DFT results

Compound  Space group  System  measured  Functional  Remark  Result
Ga3ZnON3  #1  -  -  hybrid DFT (HSE06)  -  calculated band-gap energy 2.65 eV
Ti3MgC2  #194  -  -  DFT (r2SCAN)  -  bulk modulus 127 GPa
Zn3La2P4  #26  -  -  r2SCAN+rVV10  -  ρ_calc 5.41 g/cm³; decomposition energy (negative if stable) 18 meV/atom; cohesion energy 4.05 eV per atom; D(E_F) 0.02 per eV per atom
Os2ScBC2(20-23) surface  #194  -  -  DFT (r2SCAN)  -  surface energy 2.18 J m-2
CuMnBaAsTe  #129  -  -  r2SCAN+rVV10  -  total magnetic moment per atom 0.00 Bohr magnetons per atom
Co2FeB  #62  -  -  DFT (r2SCAN)  -  atomic volume 9.5 Å3/atom
TiZr5N2  #51  -  -  DFT (r2SCAN)  -  ρ_calc 6.35 g/cm³; decomposition energy (negative if stable) 6 meV/atom; cohesion energy 6.39 eV per atom; D(E_F) 0.50 per eV per atom
BaCdPF  R-3m  (10-17) surface  -  DFT (r2SCAN)  -  surface energy 0.46 J m-2
MnVNbH  #12  -  -  DFT-PBEsol  the magnetic order is undecided  total magnetic moment per atom 0.00 Bohr magnetons per atom
CoSbO3  Pbcm  -  -  r2SCAN+U+rVV10  -  site magnetic moment (max.) 2.59 μ_B; saturation magnetisation μ_0M_s 0.00 T; energy by which FM order is favored over the best competing order -12 meV per magnetic atom
Au5CuSe3  #1  -  -  r2SCAN+rVV10  -  ρ_calc 11.46 g/cm³; decomposition energy (negative if stable) 27 meV/atom; cohesion energy 3.53 eV per atom; D(E_F) 0.30 per eV per atom
titanium(IV) oxide  #194  -  TiO2 (P42/mnm): volume 10.41 Å³/atom (diffraction)  r2SCAN+rVV10  -  atomic volume 11.2 Å3/atom